First-principles data

| crystal | space group | system | method | remark | result | observed |
|---|---|---|---|---|---|---|
| trigonal Ba3Nb2TiO9 | No. 164 | - | PET-OMAD-S (machine-learned potential) | - | cell volume per atom 13.3 Å³/atom | - |
| cubic CdPtSn | No. 216 | - | r2SCAN | - | cell volume per atom 21.7 Å³/atom | - |
| orthorhombic carbon dioxide (CO2) | No. 60 | (100)-plane biaxial strain: -0.75% | HSE06+D3 | - | minimum optical phonon frequency ω_min at the Γ point (imaginary modes negative) 26.43 cm-1 | - |
| rhombohedral tantalum diselenide (TaSe2) | No. 166 | ε_biax = +1.6% in the (0001) plane, all other strains zero | r²SCAN+rVV10 | - | density of states within about 0.2 eV of the Fermi energy 0.586 states/eV per atom; Fermi-surface average of v_F 4.690 10⁵ m/s | - |
| Nb2MnSe4 | C2/m | spins alternating (110) planes | r2SCAN | - | net spin moment 0.00 μB/atom | - |
| CoRu6 | R-3m | - | PBEsol | - | crystal density 12.13 g cm⁻³; mean nearest-neighbour distance 2.611 Å; lattice constant a 2.649 Å; c-axis length 44.95 Å; mean distance d_avg of the 12 nearest atoms from the Ru site 2.646 Å | - |
| NaCu2VS4 | P-42m | -1.2% uniaxial strain along [110] | HSE06 | doubtful | CBM effective mass 2.90 m_e | - |
| triclinic C9H9ClN2O2 | No. 2 | (001)-plane biaxial strain: +0.8% | r²SCAN+D3(BJ) | - | cell volume per atom 9.7 Å³/atom | unstrained C9H9ClN2O2 (P-1): volume 10.20 Å³/atom (298 K, diffraction) |
| Cs4KCuO2S | P4/mmm | - | r2SCAN | - | VRH shear modulus G 8.53 GPa; Hill Young's modulus E_H 22.80 GPa; elastic stiffness coefficient c11 39.88 GPa; elastic stiffness coefficient c12 10.60 GPa; elastic stiffness coefficient c13 13.70 GPa | - |
| cubic Pb7SnSe8 | No. 225 | ε_biax = +1% in the (001) plane, all other strains zero | r²SCAN-L | - | calculated lowest direct band-gap energy E_dir 0.341 eV | - |
| Mo3InC2 | P63/mmc | - | HSE06 | - | calculated band gap E_g 0.00 eV | - |
| trigonal MnRh3Ga2 | No. 164 | up-up-down-down magnetic structure | PBEsol | doubtful | E − E(FM start) 29.14 meV per Mn atom | - |
| tetragonal Ti3NbRu2 | No. 123 | in the unit cell of Ti3NbCo2 | HSE06 | - | density of states within about 0.2 eV of the Fermi energy 0.489 states/eV per atom; VRH shear modulus G 113.4 GPa; Hill Young's modulus E_H 295.9 GPa; elastic stiffness coefficient c11 488.2 GPa; elastic stiffness coefficient c12 162.3 GPa; elastic stiffness coefficient c13 161.6 GPa | - |
| tetragonal Ni5Au2Sn | No. 139 | - | SevenNet-0 (machine-learned potential) | - | minimum optical phonon frequency ω_min at the Γ point (imaginary modes negative) 63.29 cm-1 | - |
| trigonal CoAu3Sn4 | No. 164 | - | r²SCAN+rVV10 | - | formation energy per atom -0.10 eV atom⁻¹ | - |
| rock-salt NbC | Fm-3m | +3.38% shear strain between [110] and [001] | HISS | - | E_strained − E_unstrained 8.954 meV per atom; shear stress 7.239 GPa | - |